Within GGA-PBEsol, Ir<sub>3</sub>Ag intermetallic in P4/mmm is found to have a volume per atom of 14.7 A^3/atom.
scandium aluminum arsenide (ScAlAs<sub>2</sub>) in P-4m2 was studied in PET-MAD-S 1.6 (machine-learned potential), where its volume per atom equals 25.6 A^3/atom.
α-calcium metal was studied in PET-MAD-S 1.6 (machine-learned potential), where its volume per atom equals 43.1 A^3/atom. When Ca (Fm-3m) is measured, the volume is 43.93 Å³/atom (298 K, diffraction).
Within AM05, tantalum niobium carbide (TaNbC) in P3m1 (1/1 SL) is found to have a volume per atom of 13.7 A^3/atom.